DFT results

* intermetallic Y₂Ni₂Ag (#127): DFT (r2SCAN) avg. Bader charge (Y) 1.60 e, avg. Bader charge (Ni) -1.15 e, avg. Bader charge (Ag) -0.91 e
* barium samarium ruthenium oxide (Ba₂SmRuO₆) (#225): DFT (r2SCAN) (remark: 4f levels left out) E above hull 0.0 meV per atom, ρ 6.84 g cm⁻³, net magnetic moment excluding 4f moments 0.00 μB per formula unit
* intermetallic Sc₄Pd₃Pt₂ (#12): DFT (r2SCAN) volume-normalised absorption cross-section of a small spherical particle in water over 400–700 nm 20 μm²/μm³, volume-normalised absorption cross-section of a small spherical particle in water over 700–1350 nm 6.4 μm²/μm³
* calcium nickel phosphide (Ca₂Ni₆P₃) (#189): DFT (r2SCAN) ρλ along the worst axis 24.2 ×10⁻¹⁶ Ω m²
* Ca₃SbBr₃ (#221): r2SCAN + spin-orbit coupling conduction band spin splitting parameter αc 0.00 eV Å
* Cu₂ZrTeSe₂ (#12): DFT (r2SCAN) E above hull 24 meV per atom, atomization energy per atom 4.27 eV atom⁻¹, ρ 5.93 g cm⁻³, spin-orbit-corrected formation energy per atom -0.797 eV atom⁻¹
* Ca3MnI8 (R-3m): r2SCAN+U+rVV10 average QTAIM atomic volume of Ca 14.4 Å3, average QTAIM atomic volume of Mn 14.1 Å3, average QTAIM atomic volume of I 50.6 Å3
* Li₃SbO₄ (#13): hybrid DFT (HSE06) calculated smallest direct gap 5.25 eV, calculated band gap including spin-orbit coupling 5.15 eV, calculated direct gap Eg,dir with spin-orbit coupling included 5.25 eV
* magnesium cobalt antimonide (MgCoSb) (#129): DFT (r2SCAN) minimum Co–Sb interatomic distance 2.58 angstrom, minimum Mg–Co interatomic distance 2.72 angstrom
* intermetallic NbFe₄Zn (#216): DFT (r2SCAN) average QTAIM atomic volume of Nb 14.6 Å3, average QTAIM atomic volume of Fe 12.4 Å3, average QTAIM atomic volume of Zn 13.1 Å3
* calcium manganese phosphide (Ca₂MnP₂) (#72): r2SCAN shifted to the HSE06 gap n(0) 2.86, high-frequency dielectric constant ε∞ 8.21, refractive index at 589 nm 3.47, long-wavelength birefringence 0.179, Δn(589 nm) 0.342, energy at which direct absorption first reaches 1 per micrometre 2.25 eV
* intermetallic Hf₄MnIr₂ (#166), 193Ir Mössbauer parameters: DFT (r2SCAN) Ir isomer shift relative to Ir metal 2.33 mm/s
* BaTiO3 (C2/c): DFT (r2SCAN) calculated smallest direct gap 4.59 eV [lab value: BaTiO3 (tetragonal, P4mm): smallest direct gap 3.05 eV (single crystal, 298 K, from k^2 extrapolation, optical absorption edge)]
* lithium barium calcium phosphide (Li₂BaCaP₂) (#164): DFT (r2SCAN) ΔEf -1.1 eV atom⁻¹
* MnSiN2 (Pna21): GW (G0W0@r2SCAN) calculated smallest direct gap 4.07 eV, calculated band gap including spin-orbit coupling 3.81 eV, quasiparticle residue at the top of the valence band 0.73, quasiparticle renormalization factor Z at the CBM 0.73 [lab value: band gap 3.5 eV (powder, diffuse reflectance)]
* intermetallic ScTi₃Ga₃ (#176): DFT (r2SCAN) mean atomic volume 17 A^3/atom
* intermetallic Sc₃Ni (#71): DFT (r2SCAN) Im ε_inter at ħω = 0.5 eV 37, Im ε_inter at ħω = 0.75 eV 40, Im ε_inter at ħω = 1 eV 23, Im ε_inter at ħω = 1.25 eV 17, Im ε_inter at ħω = 1.5 eV 14, Im ε_inter at ħω = 2 eV 13
* cesium lithium niobium oxide (CsLi₆NbO₆) (#166): r2SCAN shifted to the HSE06 gap energy at which direct absorption first reaches 1 per micrometre 5.61 eV, calculated absorption onset relative to the band gap 0.37 eV, energy at which direct absorption first reaches 10 per micrometre 5.71 eV, α_dir(589 nm) 0.00 per μm, ideal solar cell efficiency η (thickness L = 0.5 μm, direct absorption) 0.0 %
* intermetallic Mn₃Ni₉Ga₃Al (#221): DFT (r2SCAN) average QTAIM atomic volume of Mn 10.6 Å3, average QTAIM atomic volume of Ni 12.7 Å3, average QTAIM atomic volume of Ga 11.9 Å3, average QTAIM atomic volume of Al 6.5 Å3
* Rb3Na3CrBr8 (C2/m): hybrid DFT (HSE06) maximum absolute local magnetic moment on Cr (atomic-sphere integration) 3.61 μB
* Ag₂Ge₃Te₄ (#12): r2SCAN+rVV10 rigidity modulus 22.8 GPa, elastic modulus 56.3 GPa, Poisson ratio 0.24, ρ 6.58 g cm⁻³, inverse volume compressibility 30.7 GPa, universal anisotropy index A^U 3.3
* intermetallic MgPd₃Ag₂ (#65): DFT (r2SCAN) real relative permittivity (n² − k²) at 633 nm -8.0, ε2 at 633 nm 17
* LaPoF (#194): r2SCAN + spin-orbit coupling spin-splitting energy ΔE (VB) 0.00 meV, spin-splitting parameter α of the valence band 0.00 eV Å, spin splitting ΔCB 0.00 meV, conduction band spin splitting parameter αc 0.00 eV Å
* LiMgTl (P63/mmc): DFT (r2SCAN) 450 nm reflectance 71 %, 550 nm reflectance 67 %, 633 nm reflectance 76 %, 650 nm reflectance 77 %